Simulation summary

[PBEsol] SiGe [Pmma], neutral F interstitial, under +3% of biaxial strain in the (010) plane ({110} on the underlying cubic axes), 32-atom cell: largest shift of a host atom = 0.604 Å
[rev-vdW-DF2] Sr6Si4Sb7Se [P1], pair in the close arrangement: theoretical widest gap near the Fermi level = 0.546 eV, theoretical gap between filled and empty levels = 0.000 eV
[HSE06@PBE] GeSi3 [Pmma], (110) surface, 4.1 Å film, hydrogen-capped: theoretical smallest direct gap = 3.762 eV
[PBEsol] Ga2AlIn3N6 [P31m] (remark: doubtful): mean electronic relative permittivity = 7.327
[r2SCAN] ZnCd3Te2S2 [Cmm2]: volume = 28 Å³ per atom
[PBE] Ti3WC4 [R-3m], substitutional Mo impurity at the Ti site (site 2 of 2), 1 in every 12 substituted: density of states within about 0.4 eV of the Fermi level = 0.331 states/eV per atom
[r2SCAN] lautite (CuAsS), (0 0 1) surface, d_slab = 8.2 Å (remark: doubtful: it includes the strain energy of another functional's geometry): surface energy = 1.1 J/m²
[PET-MAD-S 1.6+D3(BJ) (machine-learned potential)] Bi4S3Te3 [C2/m]: volume = 30 Å³ per atom
[PBEsol] Zr2Co2In [P4/mbm]: volume = 16 Å³ per atom
[PBE] FeBC(10-10) [P63mc], d_slab = 7.1 Å (remark: doubtful: the cells may differ in a second way, such as a distortion that only some of them made, so their differences needn't come from the stated change): surface energy = 2.0 J/m²
[PBEsol] Ag2Mo3(1 0 0) [C2/m], d_slab = 6.8 Å: density of states within about 0.2 eV of the Fermi level = 1.072 states/eV per atom
[PBE] ilmenite-type ZnSnO3 [R-3]: lattice constant a = 5.378 Å, lattice constant c = 14.29 Å, density = 6.458 g/cm³, mean distance to the nearest neighbour = 2.058 Å, shortest distance between two atoms = 2.055 Å; vs experiment: a = 5.284, c = 14.091 Å (powder, X-ray diffraction)
[PBE] Si4GeC3 [P-43m]: shear modulus (Hill average) = 109.0 GPa, Young's modulus (Hill average) = 264.3 GPa, energy of mixing from SiGe and SiC in the F-43m structure = 404.0 meV/atom, Poisson's ratio (Hill average) = 0.212, Vickers hardness (empirical estimate) = 16.46 GPa, longitudinal speed of sound in a polycrystal = 9.143 km/s
[PBE0] MgGe2Br6 [P-3m1], substitutional Sb impurity at the Ge site, 1 in every 8 substituted: theoretical widest gap near the Fermi level = 2.508 eV, theoretical gap between filled and empty levels = 0.000 eV
[SevenNet-l3i5 (machine-learned potential)] WTe2, neutral W-on-Te antisite in a sheet, 36-atom cell, Te-rich: formation energy = 2.8 eV
[PBEsol] Ga3P2As [P3m1], (11-20) surface, 3.9 Å film: ionization energy = 5.5 eV
[PBEsol] InScSi2O7 [C2]: volume = 12 Å³ per atom
[revPBE] TiZrHfN3(0 1 0) [Imm2], d_slab = 9.0 Å (remark: doubtful: it includes the strain energy of another functional's geometry): surface energy = 1.2 J/m²
[r2SCAN] PtNiSi2 [Pmc21], (010) surface, 11.6 Å film: mean distance to the nearest neighbour = 2.313 Å, distance between the film's outermost nuclei = 10.33 Å, shortest distance between two atoms = 2.261 Å
[r2SCAN] Ti3Hf3C2N4 [Cm], neutral vacant Hf site (next to 3 C and 3 N), relative to the pure elements, supercell of 36 atoms: formation energy = 4.6 eV
[PW91] CrRe2(0001) [P-3m1], d_slab = 19.7 Å (remark: doubtful): density of states within about 0.2 eV of the Fermi level = 1.084 states/eV per atom
[HSE06@PBE] gallium(II) telluride [R3m], two-dimensional structure, 1-layer-thick film: ionization energy = 5.7 eV; vs experiment: GaTe (C2/m): ionisation energy 4.95 eV
[MACE-MPA-0 (machine-learned potential)] Si8C5Ge3 [P-4], As substituting for C (site 4 of 4), 1 in 10: substitution energy = -0.1 eV
[PBEsol] Pb3SSe2(1 0 0) [Immm], d_slab = 4.3 Å: ionization energy = 4.8 eV
[PBEsol] TiHfGeSi3 [C2]: density of states within about 0.2 eV of the Fermi level = 0.334 states/eV per atom
[HSE06] AlGaIn2P4 [Cm]: theoretical smallest direct gap = 2.084 eV
[PBE] Nb4CN2(1 0 0) [I-4m2], d_slab = 6.6 Å: work function = 3.0 eV
[PBEsol] α-ZrSi [Pnma], (100) surface, 3.5 Å film: mean distance to the nearest neighbour = 2.546 Å, distance between the film's outermost nuclei = 1.994 Å, shortest distance between two atoms = 2.455 Å
[SevenNet-l3i5 (machine-learned potential)] AuAgMg2 [P4/mmm]: volume = 18 Å³ per atom
[r2SCAN] ScHfN2 [P4/mmm]: density of states within about 0.4 eV of the Fermi level = 0.199 states/eV per atom, highest zone-centre vibration of the computed cell = 518.5 cm⁻¹, energy of mixing from HfN and ScN in the Fm-3m structure = -87.04 meV/atom
[rev-vdW-DF2] Mo4SSeTe6 [Pm], substitutional Fe impurity at the Mo site (site 1 of 4), 1 in every 8 substituted: lattice constant a = 5.983 Å, lattice constant b = 3.454 Å, lattice constant c = 13.65 Å, mean distance from the doped site to its 6 nearest neighbours = 2.645 Å, change in volume per atom = -0.617 %
[r2SCAN] CoRhV2Ge2 [Pmn21]: formation energy = -0.3 eV per atom